Calculated properties

| Crystal | Symmetry | System | Functional | Mean atomic volume [Å³ per atom] | experiment |
|---|---|---|---|---|---|
| monoclinic NbV2In3 | C2/m, no. 12 | - | PET-OMAD-S (machine-learned potential) | 17.5 | - |
| AlLa | Pm-3m | - | GGA-PBEsol | 26.4 | - |
| Heusler TaCo2Al | - | -1.5% biaxial strain in the (001) plane | GGA-PBEsol | 12.6 | - |
| WRh2Ni | I4/mmm | - | r²SCAN | 13.4 | - |
| tetragonal HfRhNiZn | I-4m2, no. 119 | - | SCAN | 14.1 | - |
| ZrAlSe | P4/nmm | - | optPBE-vdW | 20.2 | - |
| tetragonal In2AsSb | P-4m2, no. 115 | - | DFT-LDA | 30.3 | - |
| rhombohedral BaYB2O6 | R-3, no. 148 | - | MACE-MPA-0 (machine-learned potential) | 14.9 | - |
| zeta′-Au5Sn | - | - | rev-vdW-DF2 | 18.5 | volume 17.88 Å³/atom (diffraction) |
| monoclinic Ca2ZnRu2 | C2/m, no. 12 | - | HSE | 20.8 | - |
| SrBa | Pm-3m | - | GGA-PBEsol | 55.2 | - |
| AuBiOTe | Cmme | at 3 GPa | HSE | 20.9 | - |
| rhombohedral ScGaZnO4 | R3m, no. 160 | +0.75% biaxial strain in the (0001) plane | MS-PBEl | 11.7 | - |
| monoclinic SrCaCoAl | Cm, no. 8 | - | HSE | 29.4 | - |
| tetragonal Mg2La2Pd | I4/mmm, no. 139 | +1.5% biaxial strain in the (001) plane | HSEsol | 26.9 | - |
| monoclinic La2YFe2RuSi6 | C2/m, no. 12 | - | GGA-PBEsol | 17.5 | - |